Calculated properties

The (110) surface of B2 NiAl [Pm-3m] (4.1 Å film) was studied in MEAM (force field), where its surface energy equals 1.65 J/m2. Within PBE+D3(BJ), a two-dimensional crystal of S$_2$Se$_2$TaTi [C2/m] (1L) is found to have a density of states within about 0.2 eV of the Fermi energy of 0.460 states/eV per atom. The (11-20) surface of CoAuTl2Al2 [R-3m] (4.2 Å film) was studied in PBEsol (remark: doubtful), where its density of states within about 0.2 eV of the Fermi energy equals 0.792 states/eV per atom. Within PBEsol, SrZn$_5$ [P6/mmm] is found to have a density of states within about 0.4 eV of the Fermi energy of 0.372 states/eV per atom. O$_{i}^{0}$ in PtSn$_4$ [C2/c] (supercell of 30 atoms, under tin-rich conditions) was studied in LAK (remark: doubtful: it includes the strain energy of another functional's geometry), where its E$_{form}$ equals -2.13 eV. Within r2SCAN, the LaLuO$_6$Y$_2$(010) surface [Cm] (3.6 Å thin film) is found to have a computed smallest direct gap of 3.228 eV. Ga$_{i}^{0}$ in AsGaInP [P1] (24-atom cell, chemical potentials of the pure elements) was studied in MACE-MPA-0+D3(BJ) (machine-learned potential), where its E$_{form}$ equals 1.98 eV. Within r2SCAN, the Cs$_2$F$_3$H$_3$Pt(110) surface [Fmm2] (12.4 Å thin film) is found to have a slab thickness between the outermost nuclei of 11.74 Å and a minimum interatomic distance of 1.537 Å. Within MACE-MPA-0 (machine-learned potential), Al$_4$Ga [C2/m] is found to have a polycrystalline shear modulus in the Voigt-Reuss-Hill approximation of 22.34 GPa and a Young's modulus (Voigt–Reuss–Hill average) of 61.20 GPa. Within BLYP, V$_{Ti}^{0}$ in Hf$_3$N$_6$Ti$_2$Zr [P$\bar{1}$] (24-atom cell, chemical potentials of the pure elements) (remark: doubtful: it includes the strain energy of another functional's geometry) is found to have an E$_{form}$ of 1.99 eV. Fe6Co2PtNi3 [Amm2] was studied in LDA (remark: doubtful: it includes the strain energy of another functional's geometry), where its ΔH$_f$ equals -0.01 eV atom⁻¹. Within CHGNet 0.3.0 (machine-learned potential), the (001) surface of orthorhombic MnP [Pnma] (8.8 Å film) is found to have a surface energy of 0.92 J/m2. V$_{O}^{0}$ in BCT-zinc monoxide (32-atom supercell) was studied in PBE0@PBE, where its computed width of the largest electronic gap close to E$_F$ equals 3.283 eV and its computed ε(lowest unoccupied) − ε(highest occupied) equals 3.283 eV. When undoped ZnO (phase not stated) is measured, the band gap is 3.2 eV (probably optical gap). A neutral N vacancy in Ti4C3N [R-3m] (32-atom cell) was studied in PBEsol, where its mean outward NN displacement Δr around the defect equals 0.059 Å and its largest displacement magnitude among host-lattice atoms equals 0.062 Å. Within PBE, AuScSi [P$\bar{6}$2m] is found to have a V/N of 17.6 A^3/atom. Experimentally, AuScSi (P-6m2) has a volume of 17.42 Å³/atom (diffraction). Within PET-MAD-S 1.6 (machine-learned potential), C$_3$GeSi$_{12}$ [R3] is found to have a polycrystalline shear modulus in the Voigt-Reuss-Hill approximation of 70.16 GPa, a Young's modulus (Voigt–Reuss–Hill average) of 174.8 GPa, a highest Γ-point phonon frequency of the simulation cell of 775.4 cm^-1, a mixing enthalpy with respect to R$\bar{3}$ GeSi$_3$ and R$\bar{3}$ CSi$_3$ of 58.66 meV per atom, a Voigt-Reuss-Hill Poisson ratio ν$_{VRH}$ of 0.246 and a v$_L$ (polycrystal) of 8.128 km s⁻¹. Within HSE06@PBE, the Se$_2$SnSr(11$\bar{2}$0) surface [R$\bar{3}$m] (8.8 Å thin film) is found to have a valence band maximum below the vacuum level of 4.46 eV. Within PBE0@PBE, Bi2Sb4Se6Te3 [C2/m] is found to have a computed smallest direct gap of 1.269 eV. the Cd$_2$SSe(11$\bar{2}$0) surface [P3m1] (8.6 Å thin film) was studied in PET-OMat-S (machine-learned potential), where its surface energy equals 0.25 J/m2. The (001) surface of rock-salt RbF [Fm-3m] (11.2 Å film) was studied in PBEsol+D3(BJ), where its valence band maximum below the vacuum level equals 5.40 eV. S$_3$TeTi$_4$ [P$\bar{6}$m2] was studied in LDA (VWN), where its density of states within about 0.4 eV of the Fermi energy equals 0.729 states/eV per atom. Within HSE06@PBE, the BaGaLiP$_2$(100) surface [I$\bar{4}$m2] (7.9 Å thin film) is found to have an electron affinity of 3.55 eV. Within PBEsol, the fcc elemental ruthenium(110) surface (5.3 Å thin film) is found to have an average nearest-neighbor distance of 2.552 Å, a slab thickness between the outermost nuclei of 3.665 Å and a minimum interatomic distance of 2.552 Å. Within r2SCAN, the antifluorite dilithium selenide(111) surface (17.2 Å thin film) is found to have a surface energy of 0.34 J/m2. The (0001) surface of SiSn [P-6m2] (20.9 Å film, hydrogen-capped) was studied in r2SCAN, where its electron affinity equals 3.98 eV. Within PBEsol, CdMg$_5$SeTe$_5$ [Cm] is found to have a m$_h$* (harmonic average over directions) of 0.463 m_0 and a mixing enthalpy with respect to Cm Cd$_6$SeTe$_5$ and Cm Mg$_6$SeTe$_5$ of 3.791 meV per atom. Within r2SCAN, F substituting for O in Cu2O [Pn-3m] (1 in 8) is found to have a substitution energy of 1.34 eV. Within rigid-ion Morse (force field), GeSn2SiO8 [P2/m] is found to have a compression modulus of 253 GPa. Within LDA, P substituting for S (site 4 of 4) in CdZn2S3 [R3] (1 in 12) (remark: doubtful) is found to have a cell spin magnetic moment of 0.472 μB and a largest atomic spin magnetic moment of 0.208 μB. the trigonal tellurium(10$\bar{1}$1) surface [P3$_2$21] (11.6 Å thin film) was studied in PBEsol, where its average nearest-neighbor distance equals 2.874 Å, its slab thickness between the outermost nuclei equals 10.08 Å and its minimum interatomic distance equals 2.724 Å. A (11$\bar{2}$0) slab of Cs$_2$O (dicesium oxide) [R$\bar{3}$m] (10.7 Å thin film) was studied in revPBE, where its valence band maximum below the vacuum level equals 1.95 eV. Within vdW-DF, Bi$_2$Ni$_3$Sn$_2$ [C2/m] (remark: doubtful: it includes the strain energy of another functional's geometry) is found to have a ΔH$_f$ of 0.16 eV atom⁻¹.